| crystal | space group | method | volume [Å³ per atom] | lab value |
|---|---|---|---|---|
| monoclinic HgTeI | P2_1/c, #14 | r²SCAN+rVV10 | 35.7 | - |
| LuOF | R-3m | r²SCAN+D4 | 13.7 | - |
| rhombohedral GdSbF6 | R3, #146 | r²SCAN+rVV10 | 13.1 | - |
| monoclinic Na2CrO2 | P2_1/m, #11 | r²SCAN | 13.6 | - |
| tetragonal Rb2RuSF4 | P4/mmm, #123 | HSE06+D3 | 22.6 | - |
| monoclinic PTeO3F3 | Cc, #9 | r²SCAN | 15.6 | - |
| rhombohedral Sc6ReO12 | R-3, #148 | r²SCAN | 11.3 | - |
| orthorhombic NiCl3 (nickel trichloride) | Fdd2, #43 | PBE | 22.8 | - |
| trigonal YMg5Pt6Sn3 | P31m, #157 | PBE | 20.1 | - |
| monoclinic Ti5Rh | C2/m, #12 | PBE | 16.3 | - |
| orthorhombic RbYMnTe3 | Cmcm, #63 | r²SCAN+rVV10 | 34.3 | - |
| KTcO(PO4) | Cm | r²SCAN | 15.0 | - |
| trigonal Li2MgS2 | P-3m1, #164 | r²SCANh | 16.0 | - |
| triclinic Cu5Ni2O7 | P1, #1 | r²SCAN | 9.7 | - |
| Li2Y2CdTe5 | P3m1 | HSE06 | 31.2 | - |
| orthorhombic Fe3N2 | Pnma, #62 | r²SCAN | 9.0 | - |
| Na2UF6 | P321 | r²SCAN+U | 12.7 | Na2UF6 (P3): volume 13.01 Å³/atom (diffraction) |
| triclinic Nb4I13Br3 | P1, #1 | r²SCAN+rVV10 | 35.1 | - |
| monoclinic LiAl(SO4)2 (lithium aluminum sulfate) | C2/m, #12 | HSE06 | 11.6 | - |
| rock-salt magnesium sulfide | - | r²SCANh | 17.6 | volume 17.61 Å³/atom (diffraction) |
| orthorhombic Y5Mg7Ga4Si2 | Pmm2, #25 | r²SCAN | 21.7 | - |
| YAuSi | P-6m2 | r²SCAN | 20.8 | YAuSi (P63mc): volume 20.03 Å³/atom (diffraction) |
| Sm2Pt2In | P4/mbm | PBE | 23.4 | - |
| triclinic CoTcO3 | P1, #1 | r²SCAN | 10.6 | - |
| trigonal GdTiSbO6 | P312, #149 | r²SCAN | 12.8 | - |
| monoclinic PdCl2 (palladium(II) chloride) | C2/m, #12 | r²SCAN+rVV10 | 22.6 | PdCl2 (Pnnm): volume 23.33 Å³/atom (diffraction) |
| NiSiTe | P21/c | r²SCAN | 18.0 | - |
| cubic TeO3 (tellurium trioxide) | Fd-3m, #227 | PBE | 16.4 | TeO3 (R-3c): volume 11.27 Å³/atom (diffraction) |
| tetragonal VMnFe3Al3 | P4/nmm, #129 | r²SCAN | 11.8 | - |
| tetragonal Ni4PdPt | P4/mmm, #123 | r²SCAN | 12.2 | - |
| cubic NaCaSb | F-43m, #216 | r²SCAN+rVV10 | 32.9 | - |
| MnBO3 | C2/c | PBE | 9.3 | - |